DFT results

Q: What does GGA-PBE give for orthorhombic Ba2PdZn (space group Amm2, #38)?
A: The volume per atom is 34.6 Å³ per atom.

Q: What does HSE give for monoclinic Ba2CdWO6 (space group C2/m, #12)?
A: The volume per atom is 14.6 Å³ per atom.

Q: What does r²SCAN+rVV10 give for orthorhombic TlSnBrF2 (space group Ima2, #46)?
A: The volume per atom is 24.5 Å³ per atom.

Task: estimate the r²SCAN+rVV10 result for tetragonal FeGa2Te4 (space group I-4, #82).
Answer: volume per atom 30.1 Å³ per atom

Q: What does r²SCAN give for tetragonal ordered Cs0.5Li0.5Cl (space group P4/nmm, #129)?
A: The volume per atom is 28.5 Å³ per atom.

Q: What does r²SCAN give for hexagonal ThRhAl (space group P-62m, #189)?
A: The volume per atom is 20.5 Å³ per atom.

Task: estimate the r²SCAN+rVV10 result for monoclinic YBC (space group C2/m, #12).
Answer: volume per atom 13.9 Å³ per atom

Task: estimate the r²SCAN result for BaTeO3 (space group Ama2).
Answer: volume per atom 18.9 Å³ per atom
When BaTeO3 (P21/m) is measured, the volume is 18.76 Å³/atom (diffraction).

Task: estimate the r²SCAN result for tetragonal Ta2Ni2H3 (space group P-4m2, #115).
Answer: volume per atom 9.2 Å³ per atom

Q: What does r²SCAN+rVV10 give for rhombohedral Ra2SbI (space group R-3m, #166)?
A: The volume per atom is 49.2 Å³ per atom.

Task: estimate the r²SCAN result for NaMgSbO4 (space group Imma).
Answer: volume per atom 12.5 Å³ per atom

Task: estimate the r²SCAN+D4 result for orthorhombic Hg7Ga2H2Te9 (space group Amm2, #38).
Answer: volume per atom 31.9 Å³ per atom

Q: What does r²SCAN give for Ni4Be3Si (space group Im-3m)?
A: The volume per atom is 9.3 Å³ per atom.

Q: What does HSE give for orthorhombic Hf(BO3)F (space group Pmma, #51)?
A: The volume per atom is 13.4 Å³ per atom.

Task: estimate the GGA-PBEsol result for orthorhombic Al2O3 (space group Pna21, #33).
Answer: volume per atom 9.0 Å³ per atom
Experiment gives it a volume of 9.03 Å³/atom (diffraction).

Q: What does r²SCAN give for rhombohedral CaGe(BO3)2 (space group R-3, #148)?
A: The volume per atom is 10.0 Å³ per atom.

Task: estimate the r²SCAN result for orthorhombic PbHfO3 (space group Imma, #74) (spin-unpolarized).
Answer: volume per atom 13.9 Å³ per atom
As measured, PbHfO3 (Pbam) has a volume of 14.12 Å³/atom (diffraction).

Q: What does r²SCAN give for wurtzite-derived ZnSiN2?
A: The volume per atom is 10.3 Å³ per atom.

Q: What does r²SCAN+D4 give for monoclinic TaIO2F4 (space group C2, #5)?
A: The volume per atom is 16.1 Å³ per atom.

Task: estimate the r²SCAN result for KSn2As2 (space group R-3m).
Answer: volume per atom 28.5 Å³ per atom

Q: What does r²SCAN give for tetragonal SrNiSb (space group I41md, #109)?
A: The volume per atom is 24.9 Å³ per atom.

Q: What does HSE give for orthorhombic Nb2Pt3Se8 (space group Pbam, #55)?
A: The volume per atom is 23.4 Å³ per atom.

Task: estimate the r²SCAN+rVV10 result for monoclinic TlBO2 (space group P21, #4).
Answer: volume per atom 16.2 Å³ per atom
When TlBO2 (P41) is measured, the volume is 15.91 Å³/atom (diffraction).

Q: What does r²SCAN+rVV10 give for trigonal Ba3SbF4 (space group P-3m1, #164)?
A: The volume per atom is 24.8 Å³ per atom.

Task: estimate the GGA-PBEsol result for NaBaCoH6 (space group F-43m).
Answer: volume per atom 11.7 Å³ per atom

Q: What does r²SCAN give for rhombohedral WAl3B8 (space group R-3m, #166)?
A: The volume per atom is 8.6 Å³ per atom.

Q: What does r²SCAN+rVV10 give for monoclinic FeGaO2(OH)2 (space group Pm, #6)?
A: The volume per atom is 8.0 Å³ per atom.

Task: estimate the r²SCAN result for L21 Ni2CuSn.
Answer: volume per atom 12.9 Å³ per atom
Experimentally, it has a volume of 13.05 Å³/atom (diffraction).

Q: What does r²SCAN+rVV10 give for rhombohedral Li2InB2 (space group R-3m, #166)?
A: The volume per atom is 13.4 Å³ per atom.

Task: estimate the r²SCAN+D4 result for ScSeBr (space group Pmmn).
Answer: volume per atom 27.1 Å³ per atom

Q: What does r²SCAN give for orthorhombic BaSr2 (space group Cmcm, #63)?
A: The volume per atom is 60.0 Å³ per atom.

Task: estimate the r²SCAN+rVV10 result for K2In2Al3F13 (space group C2/m).
Answer: volume per atom 14.4 Å³ per atom